DFT results

gallium(II) sulfide, two-dimensional structure, two layers, parallel, S over S by PBE+D4 -> VBM depth below vacuum 6.07 eV
tin ditelluride, two-dimensional structure by PBE+D3(BJ) (remark: doubtful) -> electronic DOS in a window of about ±0.2 eV centered on the Fermi energy 0.482 states/eV per atom
CoNiTe4 [P-3m1], 1 + 1 superlattice by DFT-PBEsol -> ρ 8.009 g/cm³, mean nearest-neighbour (NN) spacing 2.540 Å, lattice parameter a 3.798 Å, unit-cell edge length c 10.43 Å, average distance from Ni to its 6 nearest neighbors 2.548 Å, average distance from Co to its 6 nearest neighbors 2.532 Å
CuAl$_{2}$S$_{4}$, two-dimensional structure, two layers, turned 180°, S over S by r²SCAN+D3(BJ) -> theoretical E$_{gap}$ 0.00 eV
orthorhombic CsSnClI$_{2}$ [Pmmm] by DFT-PBE -> electron band mass 0.80 m0
PbSb$_{2}$Te$_{4}$, two-dimensional structure, two layers, parallel, Te over Sb by HSEsol -> VBM depth below vacuum 5.14 eV
hexagonal tungsten mononitride [P6$_{3}$/mmc] by optB88-vdW -> average volume per atom 10.3 Å³ per atom [measured: WN (P-6m2): volume = 10.23 Å³/atom (diffraction)]
MgCdZn2Te4 [P3m1], 1 + 1 superlattice by MS2 (remark: doubtful: it includes the strain energy of another functional's geometry) -> formation enthalpy -0.51 eV per atom